DFT results

GGA-PBEsol gives the (10-10) facet of CrRu₂ (P6₃/mmc) (10.7 Å thick film) a DOS near EF (about ±0.2 eV) of 0.959 states/eV per atom, a degree of spin polarisation around EF of 21.49 % and a largest on-site spin moment of 2.056 μB.

r²SCAN predicts that the (11-20) facet of FeCo₇ (P-6m2) (6.1 Å thick film) has a calculated Eg of 0.00 eV.

HSEsol predicts that Pd-site Au (Au(Pd)) in CaMgPd₂Ga₂ (P-3m1) (1/12 substitution) has a DOS near EF (about ±0.4 eV) of 0.342 states/eV per atom.

r2SCAN+D3(BJ)-ATM gives Na5H4F (C2/m) a harmonic mean of the directional hole effective masses of 1.752 m_0.

r²SCAN gives Zr10Si7 (P-31m) an a-axis length of 8.101 Å and a cell parameter along the c axis of 5.664 Å.

HSE06 gives the (110) facet of BaPt₂As (I-42d) (5.5 Å thick film) a calculated Eg of 0.00 eV.

MACE-MPA-0 (machine-learned potential) predicts that a neutral Ta vacancy in TaNb6In (Pm-3) (32-atom cell, from the pure elements) has an E_f of 2.77 eV.

r2SCAN+rVV10 gives Se-site Al (Al(Se)) in β-indium monoselenide (P6₃/mmc) (1/16 substitution) (remark: doubtful: the moment doesn't fit the electron count, so bands are partly filled on this k-mesh) a calculated highest occupied to lowest unoccupied eigenvalue gap of 0.000 eV.

rev-vdW-DF2 predicts that Cd substituting for In in HfAu2In (Fm-3m) (1 in 8) (remark: doubtful: it includes the strain energy of another functional's geometry) has a substitution energy E_sub of -0.30 eV.

HSE06 gives BaZrO3 (I4/mcm) a calculated largest Eg near the Fermi energy of 4.813 eV and a calculated highest occupied to lowest unoccupied eigenvalue gap of 4.813 eV. Experimentally, BaZrO3 (perovskite, Pm-3m) has a band gap of 5.0 eV (powder, optical spectroscopy).

PET-MAD-S 1.6 (machine-learned potential) gives In₃GaPAs₃ (P1) an average volume per atom of 26.3 Å3/atom.

r²SCAN gives the (010) facet of anti-PbCl2-type rubidium telluride (5.5 Å thick film) an electron affinity of 0.76 eV. In experiments on Rb2Te (phase not stated), the electron affinity is 0.5 eV.

WC gives SrSi2 (P-3m1) a calculated Eg of 0.00 eV. As measured, SrSi2 (P4332) has a band gap of 0.04 eV (polycrystal, electrical transport).

HSE06 predicts that a (110) thin film of GdPtSi (thickness of about 7 Å, with substitution of the outermost Pt by Pd) has a magnetization M of 2.43 Bohr magnetons per atom.

r2SCAN+D3(BJ)+SOC gives a neutral B vacancy (V(B)) (6-fold site) in IrB₃ (P6₃/mmc) (32-atom simulation cell, Ir-rich chemical potentials) an E_f of 0.69 eV.

r²SCAN gives Co₂PtNi₄ (Imm2) a polycrystalline longitudinal sound velocity of 5.441 km s⁻¹, a transverse elastic wave velocity in the polycrystal of 2.768 km s⁻¹ and a θD from the mean sound velocity of 410.1 K.

WC gives Ti₂TaGe₆ (C222) (remark: doubtful: it includes the strain energy of another functional's geometry) a formation energy per atom of -0.45 eV/atom.

HISS predicts that the (001) facet of Pt₄In (Imma) (6.9 Å thick film) (remark: doubtful: it includes the strain energy of another functional's geometry) has a surface energy γ of 1.65 J/m^2.

GGA-PBEsol gives the (110) facet of Ca₂AgIn (Fm-3m) (5.3 Å thick film) a workfunction of 3.07 eV.

r2SCAN+rVV10 gives In-site Mn (Mn(In)) in wolframite-type indium vanadate (P2/c) (1/4 substitution) a total spin moment per cell of 4 μB and a largest on-site spin moment of 3.396 μB.

r²SCAN predicts that a neutral P vacancy (8-fold site) in PaP2 (P4/nmm) (24-atom cell, P-rich) has an E_f of 1.58 eV.

AM05 predicts that CoNiTe₄ (C2/m) has a DOS near EF (about ±0.2 eV) of 0.483 states/eV per atom.

GGA-PBEsol gives the (0001) facet of yttrium fluoride (P-3c1) (3.5 Å thick film) a valence band maximum below the vacuum level of 8.52 eV.

AM05 gives Si-site Mn (Mn(Si)) (site 2 of 4) in 8H-silicon carbide (P6₃mc) (12.5% Mn substitution) (remark: doubtful: the moment doesn't fit the electron count, so bands are partly filled on this k-mesh) a total spin moment per cell of 2.038 μB and a largest on-site spin moment of 1.817 μB.

r²SCAN gives a neutral Ge vacancy (V(Ge)) (next to 1 Ge and 4 Mn) in La₂Mn₃ZnGe₄ (P-4m2) (supercell of 30 atoms) a DOS near EF (about ±0.4 eV) of 0.440 states/eV per atom, a degree of spin polarisation around EF of -34.28 %, a total spin moment per cell of 36.2 μB and a largest on-site spin moment of 4.123 μB.

r2SCANh gives a neutral Li interstitial in Ge2VF8 (C2/m) (33-atom cell) a calculated highest occupied to lowest unoccupied eigenvalue gap of 1.325 eV, a total spin moment per cell of 4 μB and a largest on-site spin moment of 1.583 μB.

GGA-PBEsol predicts that Cu-site In (In(Cu)) in CuTi₂Te₄ (I4₁/amd) (1/4 substitution) has a DOS near EF (about ±0.4 eV) of 0.702 states/eV per atom, a degree of spin polarisation around EF of 33.77 %, a total spin moment per cell of 4.059 μB and a largest on-site spin moment of 0.485 μB.

LDA gives the (010) facet of Pb₃Sn₂S₂Te₃ (Cm) (6.5 Å thick film) a valence band maximum below the vacuum level of 4.70 eV.

PET-OMAD-S (machine-learned potential) gives MgW₄Ir₅ (P4/mmm) (remark: without LO-TO splitting) an ω_max(Γ) of 292 cm^-1.

LDA gives Pt-site Y (Y(Pt)) in sudovikovite (platinum diselenide) (1/9 substitution) a DOS near EF (about ±0.4 eV) of 0.261 states/eV per atom.

rVV10 gives a neutral Ta interstitial in Ta2Ni5 (C2/c) (28-atom cell, Ni-rich) (remark: doubtful: it includes the strain energy of another functional's geometry) an E_f of 7.58 eV.

MS1 predicts that Ba₅Bi₂P (P-1) has a DOS near EF (about ±0.4 eV) of 0.554 states/eV per atom.